Relaxed structures from a DFT study of Ni on W's site in WS2 (P63/mmc)

They can include metastable forms and reference structures, such as a clean host or a free molecule. Learned potentials proposed many of the starting structures, and made any amorphous part.

A periodic cell (NiS36W17, charge -2), relaxed in r2SCAN+rVV10 with forces of up to 0.17 eV/Å left:
54
Lattice="9.5115 0 0 4.7557 8.2372 0 0 0 12.4942" pbc="T T T"
S 1.679 0.865 1.505
S 4.763 0.897 1.495
S 7.845 0.886 1.51
S 4.766 6.421 1.542
S 3.146 3.701 1.579
S 6.352 3.719 1.571
S 7.986 6.34 1.558
S 11.049 6.339 1.552
S 9.499 3.408 1.846
Ni 9.511 1.244 2.89
W 3.252 1.864 3.092
W 6.25 1.884 3.091
W 4.746 4.605 3.119
W 6.423 7.309 3.065
W 9.517 7.313 3.121
W 12.61 7.301 3.069
W 7.898 4.588 3.201
W 11.102 4.594 3.2
S 1.509 1.011 4.483
S 8.016 1.028 4.472
S 4.766 6.476 4.626
S 4.764 0.908 4.697
S 3.189 3.674 4.692
S 6.304 3.685 4.7
S 7.927 6.462 4.704
S 11.105 6.457 4.708
S 9.495 3.784 4.827
S 3.17 1.84 7.798
S 6.341 1.84 7.798
S 9.51 1.84 7.795
S 4.754 4.59 7.795
S 7.927 4.585 7.789
S 11.094 4.585 7.788
S 6.338 7.333 7.799
S 9.512 7.334 7.795
S 12.682 7.334 7.797
W 1.588 0.931 9.36
W 4.761 0.93 9.36
W 7.933 0.93 9.36
W 3.172 3.678 9.357
W 6.346 3.678 9.357
W 9.516 3.675 9.353
W 4.76 6.422 9.359
W 7.932 6.417 9.355
W 11.101 6.418 9.355
S 3.169 1.842 10.919
S 6.342 1.841 10.92
S 9.511 1.842 10.921
S 4.754 4.586 10.919
S 7.928 4.582 10.918
S 11.092 4.584 10.918
S 6.343 7.33 10.918
S 9.511 7.327 10.917
S 12.679 7.33 10.92

A periodic cell (NiS36W17, charge -3, atomic moments summing to 0.9 μB), relaxed in r2SCAN+rVV10 with forces of up to 0.17 eV/Å left:
54
Lattice="9.5115 0 0 4.7557 8.2372 0 0 0 12.4942" pbc="T T T"
S 1.679 0.876 1.491
S 4.775 0.898 1.475
S 7.864 0.889 1.517
S 4.764 6.399 1.537
S 11.055 6.357 1.545
S 3.139 3.688 1.578
S 6.359 3.703 1.577
S 7.976 6.356 1.556
S 9.501 3.47 1.811
Ni 9.505 1.243 2.91
W 3.262 1.835 3.084
W 6.244 1.859 3.099
W 4.746 4.59 3.117
W 6.403 7.302 3.07
W 9.516 7.333 3.118
W 12.626 7.29 3.071
W 7.915 4.604 3.194
W 11.091 4.612 3.19
S 1.506 1 4.485
S 7.997 1.018 4.503
S 4.762 6.45 4.638
S 4.759 0.908 4.721
S 3.174 3.659 4.684
S 6.318 3.681 4.692
S 7.921 6.469 4.696
S 11.11 6.471 4.708
S 9.502 3.804 4.825
S 3.17 1.843 7.795
S 6.344 1.836 7.791
S 9.512 1.842 7.793
S 4.756 4.59 7.793
S 7.924 4.587 7.791
S 11.097 4.585 7.787
S 6.338 7.333 7.795
S 9.513 7.333 7.793
S 12.68 7.335 7.79
W 1.59 0.927 9.359
W 4.761 0.931 9.358
W 7.93 0.926 9.36
W 3.172 3.679 9.359
W 6.345 3.67 9.359
W 9.516 3.678 9.355
W 4.755 6.424 9.359
W 7.928 6.418 9.357
W 11.102 6.415 9.357
S 3.171 1.843 10.923
S 6.343 1.838 10.926
S 9.514 1.842 10.924
S 4.758 4.588 10.924
S 7.927 4.583 10.922
S 11.093 4.584 10.926
S 6.342 7.331 10.922
S 9.513 7.33 10.921
S 12.677 7.331 10.926

A periodic cell (NiS36W17, charge -4), relaxed in HSE06 with forces of up to 0.18 eV/Å left:
54
Lattice="9.5115 0 0 4.7557 8.2372 0 0 0 12.4942" pbc="T T T"
S 11.114 6.414 1.518
S 4.734 0.886 1.555
S 7.908 0.875 1.559
S 3.188 3.615 1.61
S 6.353 3.663 1.57
S 9.532 3.724 1.561
S 4.822 6.397 1.607
S 7.937 6.456 1.585
S 1.511 0.959 1.781
Ni 8.993 2.128 2.982
W 6.28 1.798 3.097
W 4.779 4.554 3.135
W 7.937 4.634 3.096
W 11.147 4.64 3.111
W 12.683 7.228 3.112
W 9.552 7.306 3.133
W 3.24 1.784 3.187
W 6.389 7.293 3.194
S 8.038 0.93 4.528
S 9.551 3.574 4.531
S 6.387 3.646 4.647
S 4.826 0.878 4.721
S 3.182 3.654 4.68
S 4.781 6.379 4.688
S 7.99 6.375 4.696
S 11.127 6.411 4.718
S 1.725 0.829 4.801
S 3.18 1.83 7.826
S 6.354 1.807 7.811
S 9.529 1.831 7.819
S 4.777 4.578 7.826
S 7.925 4.57 7.834
S 11.109 4.57 7.824
S 6.348 7.319 7.821
S 9.528 7.318 7.821
S 12.68 7.32 7.812
W 1.6 0.906 9.373
W 4.777 0.908 9.378
W 7.941 0.91 9.378
W 6.353 3.621 9.378
W 3.187 3.668 9.38
W 9.53 3.661 9.381
W 4.758 6.426 9.378
W 7.938 6.418 9.377
W 11.107 6.401 9.38
S 3.177 1.826 10.932
S 6.353 1.806 10.948
S 9.531 1.826 10.933
S 4.777 4.58 10.931
S 7.924 4.572 10.922
S 11.109 4.571 10.934
S 6.348 7.325 10.935
S 9.525 7.32 10.935
S 12.681 7.323 10.941

A periodic cell (NiS36W17, charge -4), relaxed in HSE06 with forces of up to 0.16 eV/Å left:
54
Lattice="9.5115 0 0 4.7557 8.2372 0 0 0 12.4942" pbc="T T T"
S 11.111 6.417 1.524
S 4.73 0.896 1.573
S 7.932 0.881 1.59
S 3.197 3.624 1.602
S 6.364 3.66 1.577
S 9.539 3.715 1.567
S 4.814 6.386 1.602
S 7.936 6.449 1.583
S 1.519 0.942 1.73
Ni 9.015 2.121 3.008
W 6.303 1.794 3.105
W 4.781 4.553 3.135
W 7.954 4.634 3.104
W 11.16 4.631 3.113
W 12.689 7.225 3.119
W 9.54 7.307 3.133
W 3.212 1.806 3.175
W 6.372 7.284 3.182
S 8.04 0.921 4.546
S 9.553 3.587 4.545
S 4.804 0.889 4.702
S 6.39 3.643 4.651
S 3.19 3.652 4.681
S 4.783 6.372 4.69
S 7.982 6.386 4.696
S 11.119 6.41 4.718
S 1.688 0.841 4.771
S 3.19 1.835 7.827
S 6.348 1.763 7.779
S 9.509 1.837 7.83
S 4.797 4.578 7.846
S 11.105 4.562 7.828
S 9.528 7.311 7.818
S 12.69 7.318 7.825
S 6.348 7.357 7.821
S 7.904 4.587 7.854
W 1.601 0.933 9.375
W 4.787 0.897 9.377
W 7.914 0.904 9.379
W 6.357 3.519 9.378
W 3.194 3.663 9.377
W 9.513 3.667 9.38
W 11.111 6.399 9.376
W 4.785 6.459 9.378
W 7.934 6.476 9.377
S 3.189 1.833 10.926
S 9.512 1.836 10.926
S 4.796 4.578 10.909
S 7.902 4.589 10.901
S 11.108 4.563 10.925
S 9.53 7.31 10.935
S 12.69 7.315 10.929
S 6.348 7.361 10.934
S 6.345 1.763 10.978

A periodic cell (NiS36W17, charge -2), relaxed in HSE06 with forces of up to 0.12 eV/Å left:
54
Lattice="9.5115 0 0 4.7557 8.2372 0 0 0 12.4942" pbc="T T T"
S 4.778 0.914 1.535
S 9.497 3.787 1.494
S 11.102 6.464 1.544
S 3.138 3.654 1.586
S 6.319 3.682 1.56
S 4.758 6.422 1.595
S 7.934 6.445 1.553
S 1.566 0.937 1.673
S 8.003 0.991 1.694
W 3.24 1.805 3.134
W 6.281 1.872 3.131
W 4.736 4.578 3.116
W 7.902 4.597 3.074
W 11.042 4.639 3.082
W 6.396 7.28 3.143
W 9.521 7.336 3.116
W 12.644 7.3 3.138
Ni 9.54 1.238 3.22
S 9.508 3.626 4.548
S 3.121 3.669 4.636
S 1.64 0.875 4.677
S 4.78 0.904 4.72
S 7.93 0.933 4.653
S 6.343 3.698 4.655
S 4.756 6.397 4.67
S 7.963 6.385 4.67
S 11.079 6.412 4.681
S 3.17 1.842 7.816
S 6.342 1.843 7.816
S 9.511 1.845 7.813
S 4.754 4.588 7.814
S 7.928 4.586 7.814
S 11.093 4.587 7.813
S 6.34 7.332 7.816
S 9.512 7.333 7.817
S 12.681 7.334 7.814
W 1.587 0.931 9.364
W 4.76 0.931 9.366
W 7.932 0.932 9.364
W 3.172 3.677 9.364
W 6.345 3.677 9.365
W 9.515 3.677 9.367
W 4.759 6.422 9.365
W 7.93 6.42 9.366
W 11.101 6.42 9.366
S 3.168 1.841 10.915
S 6.343 1.841 10.915
S 9.512 1.842 10.917
S 4.754 4.588 10.915
S 7.926 4.587 10.917
S 11.096 4.587 10.918
S 6.339 7.334 10.914
S 9.512 7.333 10.914
S 12.682 7.335 10.915

A periodic cell (NiS36W17, charge -2, net moment 4 μB), relaxed in HSE06 with forces of up to 0.18 eV/Å left:
54
Lattice="9.5115 0 0 4.7557 8.2372 0 0 0 12.4942" pbc="T T T"
S 9.508 3.868 1.41
S 7.907 6.49 1.544
S 11.126 6.492 1.542
S 4.766 0.919 1.552
S 3.161 3.643 1.561
S 6.343 3.651 1.562
S 4.757 6.425 1.591
S 1.553 0.956 1.663
S 7.98 0.981 1.68
W 7.941 4.639 3.03
W 11.073 4.636 3.033
W 3.203 1.79 3.125
W 6.307 1.808 3.13
W 4.748 4.568 3.107
W 9.514 7.336 3.105
W 6.343 7.3 3.154
W 12.677 7.303 3.156
Ni 9.515 1.472 3.373
S 9.506 3.576 4.472
S 3.124 3.664 4.615
S 6.382 3.678 4.615
S 4.764 0.904 4.688
S 4.759 6.374 4.684
S 7.956 6.382 4.654
S 11.074 6.386 4.661
S 1.689 0.852 4.752
S 7.835 0.868 4.76
S 3.172 1.838 7.819
S 6.341 1.838 7.819
S 9.512 1.841 7.815
S 4.755 4.582 7.818
S 7.928 4.582 7.818
S 11.094 4.582 7.817
S 6.341 7.328 7.818
S 9.511 7.329 7.82
S 12.682 7.329 7.817
W 1.589 0.927 9.366
W 4.76 0.927 9.369
W 7.932 0.927 9.366
W 3.173 3.672 9.368
W 6.346 3.672 9.368
W 9.515 3.672 9.371
W 4.76 6.418 9.368
W 7.929 6.416 9.369
W 11.102 6.417 9.368
S 3.168 1.836 10.919
S 6.344 1.835 10.919
S 9.512 1.837 10.919
S 4.756 4.583 10.918
S 7.925 4.583 10.919
S 11.097 4.584 10.919
S 6.339 7.332 10.918
S 9.512 7.328 10.917
S 12.683 7.332 10.917

A periodic cell (NiS36W17, net moment 2 μB), relaxed in HSE06 with forces of up to 0.18 eV/Å left:
54
Lattice="9.5115 0 0 4.7557 8.2372 0 0 0 12.4942" pbc="T T T"
S 1.656 0.852 1.506
S 4.762 0.889 1.516
S 7.876 0.885 1.514
S 4.758 6.394 1.542
S 3.128 3.68 1.599
S 6.37 3.691 1.6
S 7.973 6.351 1.561
S 11.057 6.352 1.569
S 9.496 3.5 1.789
Ni 9.521 1.335 2.89
W 3.219 1.821 3.083
W 6.284 1.835 3.084
W 4.745 4.582 3.116
W 6.394 7.305 3.062
W 9.513 7.32 3.119
W 12.638 7.31 3.066
W 7.921 4.617 3.213
W 11.075 4.604 3.204
S 1.514 0.976 4.498
S 8.026 1.009 4.483
S 4.758 6.452 4.619
S 4.76 0.909 4.671
S 3.17 3.651 4.673
S 6.323 3.657 4.68
S 7.915 6.485 4.697
S 11.115 6.474 4.686
S 9.489 3.857 4.827
S 3.169 1.838 7.811
S 6.343 1.838 7.811
S 9.512 1.838 7.811
S 4.756 4.586 7.811
S 7.924 4.585 7.811
S 11.098 4.585 7.809
S 6.34 7.333 7.812
S 9.512 7.331 7.811
S 12.683 7.333 7.81
W 1.589 0.929 9.361
W 4.761 0.928 9.359
W 7.932 0.929 9.361
W 3.174 3.674 9.359
W 6.346 3.674 9.359
W 9.516 3.674 9.356
W 4.76 6.42 9.359
W 7.93 6.418 9.358
W 11.102 6.418 9.358
S 3.171 1.841 10.907
S 6.341 1.84 10.907
S 9.512 1.842 10.909
S 4.755 4.584 10.907
S 7.929 4.583 10.907
S 11.095 4.583 10.906
S 6.342 7.329 10.907
S 9.512 7.328 10.905
S 12.681 7.329 10.907

A periodic cell (NiS36W17, net moment 4 μB), relaxed in HSE06 with forces of up to 0.31 eV/Å left:
54
Lattice="9.5115 0 0 4.7557 8.2372 0 0 0 12.4942" pbc="T T T"
S 7.952 6.41 1.546
S 1.622 0.893 1.595
S 4.759 0.907 1.562
S 7.903 0.918 1.595
S 3.165 3.666 1.581
S 6.344 3.669 1.58
S 9.495 3.662 1.606
S 4.76 6.449 1.587
S 11.088 6.405 1.566
Ni 9.523 1.748 3.12
W 3.199 1.817 3.12
W 6.3 1.827 3.12
W 4.751 4.591 3.12
W 7.911 4.62 3.121
W 11.094 4.594 3.12
W 6.406 7.31 3.119
W 9.512 7.316 3.12
W 12.638 7.322 3.119
S 1.62 0.892 4.644
S 7.905 0.919 4.644
S 9.497 3.664 4.638
S 4.759 0.906 4.679
S 3.165 3.666 4.659
S 6.344 3.669 4.661
S 4.761 6.448 4.652
S 7.952 6.411 4.694
S 11.089 6.405 4.674
S 3.17 1.832 7.82
S 6.341 1.832 7.82
S 9.511 1.832 7.819
S 4.755 4.578 7.82
S 7.926 4.577 7.819
S 11.096 4.577 7.819
S 6.341 7.324 7.82
S 9.512 7.324 7.821
S 12.681 7.324 7.819
W 1.589 0.922 9.368
W 4.76 0.922 9.368
W 7.931 0.922 9.367
W 3.174 3.667 9.367
W 6.346 3.667 9.367
W 9.516 3.666 9.367
W 4.76 6.414 9.367
W 7.931 6.412 9.367
W 11.102 6.412 9.367
S 3.17 1.832 10.915
S 6.341 1.832 10.915
S 9.511 1.832 10.915
S 4.755 4.578 10.914
S 7.926 4.577 10.914
S 11.096 4.577 10.915
S 6.341 7.324 10.915
S 9.512 7.323 10.914
S 12.681 7.324 10.915

A periodic cell (NiS36W17, charge -3, net moment 3 μB), relaxed in HSE06 with forces of up to 0.18 eV/Å left:
54
Lattice="9.5115 0 0 4.7557 8.2372 0 0 0 12.4942" pbc="T T T"
S 9.496 3.832 1.429
S 4.782 0.917 1.542
S 6.3 3.675 1.546
S 11.123 6.485 1.538
S 1.607 0.929 1.645
S 3.144 3.644 1.571
S 4.755 6.447 1.6
S 7.916 6.462 1.553
S 7.976 1.001 1.673
W 7.896 4.6 3.034
W 11.05 4.639 3.043
W 3.23 1.784 3.131
W 6.279 1.865 3.126
W 4.732 4.587 3.106
W 9.527 7.333 3.106
W 12.659 7.321 3.149
W 6.377 7.306 3.154
Ni 9.574 1.367 3.338
S 9.499 3.554 4.459
S 3.111 3.668 4.618
S 6.341 3.702 4.634
S 7.965 6.358 4.646
S 4.787 0.902 4.698
S 7.841 0.899 4.747
S 4.752 6.4 4.673
S 11.079 6.392 4.666
S 1.741 0.838 4.769
S 3.172 1.841 7.817
S 6.341 1.839 7.816
S 9.511 1.843 7.813
S 4.754 4.585 7.816
S 7.927 4.583 7.817
S 11.092 4.584 7.816
S 6.339 7.329 7.817
S 9.511 7.331 7.817
S 12.68 7.333 7.814
W 1.588 0.928 9.365
W 4.76 0.928 9.369
W 7.931 0.929 9.367
W 3.172 3.673 9.369
W 6.344 3.672 9.369
W 9.514 3.674 9.373
W 4.756 6.421 9.368
W 7.929 6.418 9.37
W 11.1 6.419 9.37
S 3.168 1.838 10.922
S 6.343 1.837 10.923
S 9.512 1.839 10.923
S 4.754 4.586 10.921
S 7.925 4.585 10.923
S 11.096 4.585 10.925
S 6.338 7.333 10.92
S 9.512 7.33 10.921
S 12.681 7.335 10.922

A periodic cell (NiS36W17, charge -1, net moment 3 μB), relaxed in HSE06 with forces of up to 0.13 eV/Å left:
54
Lattice="9.5115 0 0 4.7557 8.2372 0 0 0 12.4942" pbc="T T T"
S 9.502 3.867 1.416
S 4.764 0.914 1.55
S 7.91 6.492 1.543
S 11.119 6.493 1.539
S 3.156 3.643 1.568
S 6.345 3.656 1.565
S 4.757 6.414 1.593
S 1.504 0.974 1.721
S 8.023 1.002 1.72
W 7.945 4.639 3.037
W 11.064 4.637 3.039
W 3.218 1.803 3.142
W 6.294 1.822 3.138
W 4.746 4.566 3.112
W 9.515 7.338 3.111
W 6.357 7.286 3.156
W 12.667 7.289 3.156
Ni 9.517 1.329 3.309
S 9.504 3.578 4.474
S 3.12 3.671 4.626
S 6.382 3.683 4.625
S 1.644 0.867 4.719
S 4.768 0.896 4.713
S 7.9 0.893 4.702
S 4.758 6.366 4.689
S 7.96 6.384 4.666
S 11.07 6.387 4.669
S 3.171 1.841 7.817
S 6.341 1.841 7.817
S 9.512 1.844 7.814
S 4.755 4.585 7.816
S 7.928 4.584 7.816
S 11.094 4.585 7.815
S 6.341 7.33 7.817
S 9.511 7.331 7.818
S 12.682 7.331 7.816
W 1.588 0.93 9.363
W 4.76 0.929 9.366
W 7.933 0.93 9.363
W 3.174 3.675 9.365
W 6.346 3.675 9.365
W 9.515 3.675 9.368
W 4.76 6.42 9.365
W 7.93 6.419 9.366
W 11.102 6.419 9.365
S 3.168 1.839 10.914
S 6.344 1.839 10.914
S 9.512 1.84 10.915
S 4.755 4.585 10.914
S 7.925 4.586 10.915
S 11.098 4.587 10.915
S 6.339 7.333 10.913
S 9.512 7.331 10.913
S 12.683 7.333 10.913

A periodic cell (NiS36W17, charge -1, net moment 1 μB), relaxed in HSE06 with forces of up to 0.21 eV/Å left:
54
Lattice="9.5115 0 0 4.7557 8.2372 0 0 0 12.4942" pbc="T T T"
S 6.297 3.689 1.543
S 9.486 3.787 1.474
S 7.942 6.435 1.536
S 4.771 0.919 1.558
S 3.152 3.663 1.571
S 11.097 6.443 1.556
S 4.756 6.465 1.609
S 1.59 0.914 1.678
S 8.008 1.004 1.714
W 3.226 1.831 3.137
W 6.288 1.896 3.13
W 4.736 4.596 3.114
W 7.875 4.589 3.063
W 11.052 4.596 3.069
W 6.443 7.291 3.15
W 9.514 7.316 3.115
W 12.622 7.329 3.141
Ni 9.563 1.26 3.236
S 9.493 3.591 4.533
S 3.131 3.682 4.644
S 1.671 0.848 4.688
S 4.777 0.909 4.7
S 7.917 0.933 4.654
S 6.327 3.706 4.659
S 4.753 6.429 4.665
S 7.978 6.358 4.682
S 11.069 6.377 4.662
S 3.17 1.842 7.817
S 6.34 1.843 7.817
S 9.511 1.844 7.814
S 4.753 4.589 7.816
S 7.927 4.585 7.816
S 11.093 4.586 7.815
S 6.341 7.331 7.818
S 9.512 7.332 7.819
S 12.68 7.333 7.816
W 1.588 0.931 9.364
W 4.76 0.931 9.367
W 7.932 0.931 9.364
W 3.172 3.676 9.365
W 6.345 3.678 9.366
W 9.515 3.676 9.368
W 4.758 6.423 9.365
W 7.93 6.42 9.366
W 11.101 6.42 9.366
S 3.168 1.841 10.914
S 6.343 1.841 10.915
S 9.511 1.841 10.915
S 4.753 4.589 10.914
S 7.925 4.586 10.916
S 11.096 4.586 10.917
S 6.34 7.334 10.914
S 9.512 7.332 10.914
S 12.681 7.335 10.915

A periodic cell (NiS36W17, charge -1, net moment 5 μB), relaxed in HSE06 with forces of up to 0.10 eV/Å left:
54
Lattice="9.5115 0 0 4.7557 8.2372 0 0 0 12.4942" pbc="T T T"
S 1.587 0.906 1.595
S 4.762 0.909 1.562
S 7.943 0.926 1.605
S 3.155 3.654 1.585
S 6.349 3.661 1.584
S 9.504 3.673 1.595
S 4.758 6.413 1.583
S 7.939 6.417 1.561
S 11.092 6.42 1.561
W 3.193 1.807 3.121
W 6.312 1.817 3.121
Ni 9.535 1.847 3.131
W 4.748 4.571 3.12
W 7.924 4.612 3.121
W 11.087 4.609 3.121
W 6.369 7.302 3.12
W 9.513 7.325 3.121
W 12.656 7.303 3.12
S 1.587 0.904 4.648
S 7.944 0.924 4.637
S 4.763 0.908 4.681
S 3.156 3.655 4.656
S 6.349 3.661 4.657
S 9.504 3.678 4.651
S 4.758 6.413 4.657
S 7.939 6.417 4.68
S 11.093 6.419 4.68
S 3.169 1.83 7.817
S 6.342 1.83 7.817
S 9.511 1.831 7.816
S 4.755 4.576 7.818
S 7.926 4.575 7.817
S 11.095 4.575 7.816
S 6.34 7.323 7.817
S 9.511 7.322 7.819
S 12.682 7.323 7.816
W 1.588 0.92 9.366
W 4.76 0.92 9.366
W 7.931 0.92 9.366
W 3.174 3.664 9.366
W 6.346 3.664 9.366
W 9.515 3.664 9.366
W 4.76 6.411 9.366
W 7.929 6.41 9.366
W 11.102 6.41 9.366
S 3.169 1.83 10.916
S 6.342 1.83 10.916
S 9.511 1.83 10.916
S 4.755 4.575 10.914
S 7.926 4.575 10.915
S 11.096 4.576 10.915
S 6.34 7.323 10.915
S 9.512 7.321 10.913
S 12.682 7.323 10.915

A periodic cell (NiS36W17, charge +1, net moment 3 μB), relaxed in HSE06 with forces of up to 0.17 eV/Å left:
54
Lattice="9.5115 0 0 4.7557 8.2372 0 0 0 12.4942" pbc="T T T"
S 1.635 0.872 1.548
S 4.757 0.893 1.529
S 7.969 6.375 1.545
S 7.892 0.899 1.55
S 3.145 3.678 1.589
S 6.351 3.686 1.584
S 4.762 6.412 1.556
S 11.065 6.373 1.557
S 9.492 3.513 1.793
Ni 9.516 1.375 2.961
W 3.215 1.827 3.097
W 6.284 1.839 3.096
W 4.747 4.588 3.117
W 6.404 7.299 3.085
W 9.513 7.315 3.119
W 12.635 7.307 3.085
W 7.887 4.633 3.174
W 11.105 4.62 3.176
S 1.54 0.952 4.542
S 7.99 0.982 4.527
S 4.76 6.45 4.634
S 4.759 0.906 4.677
S 3.175 3.66 4.672
S 6.323 3.663 4.676
S 9.496 3.78 4.737
S 7.928 6.46 4.71
S 11.106 6.458 4.696
S 3.168 1.837 7.808
S 6.344 1.836 7.808
S 9.512 1.836 7.809
S 4.755 4.586 7.807
S 7.931 4.582 7.803
S 11.092 4.582 7.804
S 6.34 7.333 7.806
S 9.512 7.332 7.807
S 12.682 7.333 7.806
W 6.348 3.675 9.35
W 7.932 6.417 9.35
W 1.589 0.928 9.356
W 4.761 0.929 9.353
W 7.934 0.928 9.357
W 3.173 3.675 9.352
W 9.516 3.673 9.352
W 4.76 6.421 9.352
W 11.101 6.417 9.351
S 3.171 1.84 10.899
S 6.341 1.841 10.899
S 9.512 1.841 10.903
S 4.756 4.585 10.896
S 7.929 4.583 10.899
S 11.093 4.583 10.9
S 6.343 7.326 10.899
S 9.511 7.327 10.897
S 12.681 7.327 10.9

A periodic cell (NiS36W17, charge +1, net moment 1 μB), relaxed in HSE06 with forces of up to 0.16 eV/Å left:
54
Lattice="9.5115 0 0 4.7557 8.2372 0 0 0 12.4942" pbc="T T T"
S 1.654 0.834 1.505
S 4.77 0.898 1.542
S 7.912 0.897 1.525
S 4.754 6.387 1.539
S 3.117 3.663 1.602
S 6.355 3.684 1.591
S 7.966 6.36 1.557
S 11.067 6.37 1.571
S 9.494 3.543 1.752
Ni 9.545 1.356 2.916
W 3.192 1.812 3.092
W 6.312 1.851 3.092
W 4.733 4.574 3.118
W 6.385 7.293 3.065
W 9.515 7.324 3.12
W 12.656 7.319 3.072
W 7.919 4.61 3.204
W 11.034 4.607 3.199
S 1.539 0.94 4.536
S 8.033 1.004 4.506
S 4.755 6.439 4.628
S 4.766 0.916 4.654
S 3.151 3.644 4.672
S 6.317 3.659 4.685
S 7.914 6.477 4.698
S 11.12 6.482 4.68
S 9.491 3.861 4.81
S 3.17 1.836 7.809
S 6.341 1.837 7.809
S 9.512 1.838 7.81
S 4.755 4.584 7.81
S 7.924 4.585 7.81
S 11.097 4.585 7.808
S 6.34 7.331 7.811
S 9.511 7.331 7.81
S 12.683 7.331 7.809
W 1.589 0.928 9.358
W 4.76 0.927 9.357
W 7.931 0.929 9.357
W 3.174 3.673 9.356
W 6.345 3.673 9.357
W 9.516 3.675 9.354
W 4.76 6.42 9.358
W 7.931 6.419 9.357
W 11.101 6.419 9.355
S 3.171 1.84 10.905
S 6.34 1.839 10.904
S 9.511 1.841 10.903
S 4.754 4.583 10.904
S 7.927 4.584 10.904
S 11.094 4.585 10.903
S 6.341 7.33 10.904
S 9.512 7.329 10.903
S 12.68 7.33 10.904

A periodic cell (NiS36W17), relaxed in DD-RSH-CAM with forces of up to 0.22 eV/Å left:
54
Lattice="9.5115 0 0 4.7557 8.2372 0 0 0 12.4942" pbc="T T T"
S 1.677 0.826 1.507
S 7.921 0.912 1.543
S 7.972 6.346 1.547
S 4.782 0.912 1.553
S 3.118 3.669 1.591
S 6.325 3.7 1.57
S 4.749 6.415 1.552
S 11.065 6.374 1.567
S 9.492 3.567 1.734
Ni 9.562 1.315 2.955
W 3.199 1.826 3.089
W 6.316 1.893 3.097
W 4.726 4.589 3.115
W 6.428 7.281 3.07
W 9.512 7.313 3.116
W 12.631 7.325 3.082
W 7.885 4.584 3.183
W 11.02 4.602 3.184
S 8.03 0.997 4.52
S 1.586 0.905 4.556
S 4.775 0.924 4.644
S 4.756 6.457 4.622
S 3.149 3.647 4.665
S 6.29 3.678 4.693
S 7.925 6.447 4.7
S 11.104 6.468 4.68
S 9.486 3.816 4.78
S 3.169 1.837 7.808
S 6.341 1.838 7.808
S 9.512 1.838 7.808
S 4.753 4.586 7.808
S 7.924 4.585 7.807
S 11.096 4.585 7.805
S 6.339 7.332 7.809
S 9.511 7.331 7.808
S 12.681 7.332 7.806
W 1.589 0.929 9.36
W 4.76 0.929 9.358
W 7.931 0.929 9.358
W 3.172 3.674 9.357
W 6.345 3.675 9.357
W 9.515 3.674 9.354
W 4.758 6.421 9.357
W 7.93 6.419 9.357
W 11.101 6.419 9.357
S 3.171 1.84 10.907
S 6.34 1.84 10.907
S 9.511 1.841 10.908
S 4.752 4.585 10.906
S 7.927 4.583 10.906
S 11.093 4.584 10.907
S 6.34 7.329 10.906
S 9.511 7.329 10.906
S 12.679 7.33 10.907

A periodic cell (NiS36W17), relaxed in DD-RSH-CAM with forces of up to 0.24 eV/Å left:
54
Lattice="9.5115 0 0 4.7557 8.2372 0 0 0 12.4942" pbc="T T T"
S 1.745 0.811 1.459
S 7.808 0.85 1.465
S 4.77 0.9 1.563
S 3.121 3.657 1.614
S 6.353 3.673 1.602
S 4.748 6.394 1.556
S 7.962 6.37 1.566
S 11.071 6.378 1.577
S 9.493 3.662 1.682
Ni 9.553 1.595 2.853
W 3.196 1.784 3.111
W 6.311 1.823 3.107
W 4.739 4.575 3.128
W 6.386 7.296 3.079
W 9.516 7.322 3.129
W 12.648 7.315 3.083
W 7.921 4.627 3.193
W 11.049 4.62 3.195
S 1.614 0.902 4.596
S 7.949 0.958 4.584
S 4.752 6.441 4.635
S 4.771 0.915 4.667
S 3.153 3.642 4.678
S 6.323 3.651 4.683
S 7.914 6.463 4.703
S 11.118 6.472 4.689
S 9.495 3.838 4.775
S 3.168 1.831 7.806
S 6.341 1.832 7.806
S 9.511 1.833 7.807
S 4.754 4.58 7.805
S 7.925 4.58 7.805
S 11.095 4.58 7.804
S 6.34 7.328 7.807
S 9.511 7.326 7.806
S 12.682 7.328 7.805
W 1.589 0.923 9.359
W 4.76 0.924 9.355
W 7.931 0.924 9.357
W 3.174 3.669 9.354
W 6.345 3.669 9.354
W 9.515 3.669 9.354
W 4.76 6.415 9.354
W 7.93 6.414 9.354
W 11.101 6.414 9.354
S 3.171 1.836 10.905
S 6.339 1.836 10.904
S 9.51 1.836 10.908
S 4.754 4.579 10.903
S 7.926 4.579 10.904
S 11.095 4.58 10.904
S 6.34 7.323 10.905
S 9.511 7.324 10.904
S 12.68 7.323 10.904

A periodic cell (NiS36W17, charge -1, net moment 1 μB), relaxed in DD-RSH-CAM with forces of up to 0.22 eV/Å left:
54
Lattice="9.5115 0 0 4.7557 8.2372 0 0 0 12.4942" pbc="T T T"
S 1.723 0.84 1.479
S 7.788 0.841 1.474
S 4.757 0.901 1.549
S 3.153 3.676 1.599
S 6.368 3.673 1.601
S 4.755 6.416 1.564
S 7.959 6.373 1.574
S 11.064 6.375 1.565
S 9.505 3.644 1.683
Ni 9.516 1.559 2.881
W 3.214 1.816 3.107
W 6.289 1.817 3.107
W 4.756 4.587 3.125
W 6.391 7.315 3.086
W 9.515 7.322 3.126
W 12.627 7.303 3.091
W 7.936 4.617 3.189
W 11.087 4.613 3.175
S 1.609 0.923 4.596
S 7.899 0.922 4.604
S 4.756 6.454 4.636
S 4.758 0.912 4.678
S 3.178 3.658 4.673
S 6.335 3.651 4.678
S 11.101 6.446 4.693
S 7.92 6.46 4.691
S 9.501 3.803 4.758
S 3.169 1.834 7.805
S 6.342 1.833 7.804
S 9.511 1.834 7.805
S 4.756 4.582 7.804
S 7.926 4.58 7.802
S 11.096 4.58 7.802
S 6.34 7.329 7.805
S 9.512 7.327 7.805
S 12.682 7.328 7.804
W 1.589 0.924 9.357
W 4.76 0.925 9.355
W 7.931 0.924 9.357
W 3.174 3.67 9.354
W 6.346 3.67 9.354
W 9.516 3.67 9.353
W 4.76 6.416 9.354
W 7.93 6.414 9.354
W 11.102 6.413 9.354
S 3.171 1.836 10.905
S 6.34 1.836 10.905
S 9.511 1.836 10.908
S 4.756 4.58 10.904
S 7.927 4.579 10.905
S 11.096 4.579 10.905
S 6.341 7.324 10.905
S 9.512 7.325 10.904
S 12.681 7.324 10.905
